DFT results

| Formula | Space group | System | Functional | Remark | Result | experiment |
|---|---|---|---|---|---|---|
| RbCrCl3 | C2/c | - | r2SCAN+rVV10 | - | average volume per atom 25.7 Å³/atom | - |
| MnV₂O₆ | C2/m | - | r2SCAN+U | - | theoretical density 2.49 g/cm³; energy above the convex hull of competing phases 57 meV per atom | - |
| MgNi₂O₂(BO₃) | P2/m | - | r2SCAN meta-GGA | the magnetic order is undecided | net spin moment 0.11 Bohr magnetons per atom | - |
| KNa₂Au₃Te₃ | R-3c | - | HSE06 hybrid DFT | - | calculated band gap 0.00 eV | - |
| Sc4IrB2As | I4/mcm | - | r2SCAN meta-GGA | - | average volume per atom 15.8 Å³/atom | - |
| M'-YTaO4 | P2/c | - | GGA-PBE | - | theoretical density 7.34 g/cm³; energy above the convex hull of competing phases -56 meV per atom; cohesive energy (E_coh) 7.40 eV atom⁻¹ | YTaO4 (M' monoclinic, P2/c): density 7.55 g/cm³ (lightly doped phosphor) |
| FeCl₃ | C2/m | - | r2SCAN+rVV10 | - | maximum atomic magnetic moment μ_max 3.78 Bohr magnetons; Js 0.00 T; ferromagnetic stabilization energy relative to the lowest competing magnetic order -15 meV per magnetic atom | FeCl3 (R-3): ordered moment 4.3 μB (for Fe, 4.2 K, neutron diffraction) |
| GdCuGe | P6₃/mmc | - | r2SCAN meta-GGA | - | theoretical density 8.29 g/cm³; energy above the convex hull of competing phases -63 meV per atom; cohesive energy (E_coh) 4.65 eV atom⁻¹; electronic density of states at the Fermi level N(EF) 0.23 per eV per atom | - |
| tavorite-type Fe(SO4)(OH) | C2/c | - | r2SCAN+U | - | average volume per atom 11.0 Å³/atom | - |
| SrBiO2Cl | C2/m | - | G0W0 from r2SCAN (with r2SCAN's spin-orbit coupling added) | - | calculated minimum direct band gap (G0W0+SOC) 5.13 eV; calculated difference between the direct and fundamental band gaps (G0W0+SOC) 0.11 eV | - |
| ScMnFe | Imma | - | r2SCAN meta-GGA | - | maximum atomic magnetic moment μ_max 3.19 Bohr magnetons; Js 0.00 T; magnitude of the spin polarisation of the Fermi-level density of states 0.0 %; ferromagnetic stabilization energy relative to the lowest competing magnetic order -64 meV per magnetic atom | - |
| CoMnFeTaO6 | P1 | - | r2SCAN meta-GGA | - | average volume per atom 10.8 Å³/atom | - |
| Hg₂MnI₆ | C2/m | - | r2SCAN+U+rVV10 | - | theoretical density 6.08 g/cm³; energy above the convex hull of competing phases 13 meV per atom | - |
| RbCr₃O₈ | C2/m | - | r2SCAN+U | - | maximum atomic magnetic moment μ_max 2.30 Bohr magnetons; Js 0.00 T; ferromagnetic stabilization energy relative to the lowest competing magnetic order -7 meV per magnetic atom | - |
| NaCu6As3 | P31m | - | r2SCAN meta-GGA | - | theoretical density 5.94 g/cm³; energy above the convex hull of competing phases 34 meV per atom; cohesive energy (E_coh) 3.41 eV atom⁻¹; electronic density of states at the Fermi level N(EF) 0.28 per eV per atom | - |
| Hg₂WO₄ | C2/c | - | r2SCAN+U | - | average volume per atom 16.4 Å³/atom | - |
| Nb7C8 | Fm-3m | - | r2SCAN meta-GGA | - | average volume per atom 11.8 Å³/atom | - |
| Na₃Ag₂Cu(CN)₆ | C2/m | - | r2SCAN meta-GGA | - | energy above the convex hull of competing phases 218 meV per atom | - |
| Li2Mn3S4 | Pban | - | r2SCAN+rVV10 | - | maximum atomic magnetic moment μ_max 4.06 Bohr magnetons; Js 0.00 T; ferromagnetic stabilization energy relative to the lowest competing magnetic order -328 meV per magnetic atom | - |
| La2NiO4 | Cmce | - | PBE+U | - | formation enthalpy -2.95 eV atom⁻¹ | - |
| SrCoO₃ | P4/mbm | - | r2SCAN meta-GGA | - | formation enthalpy -1.95 eV atom⁻¹ | - |
| Ac2MgZn3Ge4 | P-4m2 | - | r2SCAN+rVV10 | - | formation enthalpy -0.53 eV atom⁻¹ | - |
| KNa₅O₃ | R-3m | - | r2SCAN+rVV10 | - | net spin moment 0.00 Bohr magnetons per atom | - |
| Mn₇Zr₂S₁₁ | C2/m | - | HSE06 hybrid DFT | - | calculated direct band gap 1.48 eV | - |
| Na2SnSe2S | Cc | - | r2SCAN+rVV10 | - | formation enthalpy -0.93 eV atom⁻¹ | - |
| LiMnPO4 | Cmcm | double counting: following, kelvin: 600 | PBEsol+DMFT at 600 K, paramagnetic | - | paramagnetic DFT+DMFT gap 5.4 eV; largest long-lived local moment of the paramagnet along a single axis from dynamical mean-field theory 4.9 Bohr magnetons; largest DMFT instantaneous local moment m_inst along the spin quantisation axis 4.88 Bohr magnetons | - |
| NiAs-type CoS | P63/mmc | - | GGA-PBE | - | theoretical density 6.07 g/cm³; energy above the convex hull of competing phases 196 meV per atom; cohesive energy (E_coh) 4.32 eV atom⁻¹; electronic density of states at the Fermi level N(EF) 0.83 per eV per atom | density 5.45 g/cm³ (sulfur-rich CoS1+x, x = 0.04-0.13), cohesive energy 4.1 eV per atom |
| spinel ZnSc₂S₄ | - | - | DD-r2SCANH with spin-orbit coupling | - | calculated band gap 1.74 eV | band gap 2.07 eV (powder, diffuse reflectance) |
| K₂CrCl₄ | Cmce | - | r2SCAN+rVV10 fit to orders, Monte Carlo | - | TC from Jij fitted to energies of spin configurations 234 K | - |
| K₂HgI₄ | P2₁ | - | r2SCAN+rVV10 | - | G-modulus 6 GPa; elastic modulus 15 GPa | - |
| MnTaWO6 | P42nm | - | GGA-PBE | - | average volume per atom 11.6 Å³/atom | - |
| Rb2BaCrI6 | P21/c | - | r2SCAN+rVV10 | - | average volume per atom 43.0 Å³/atom | - |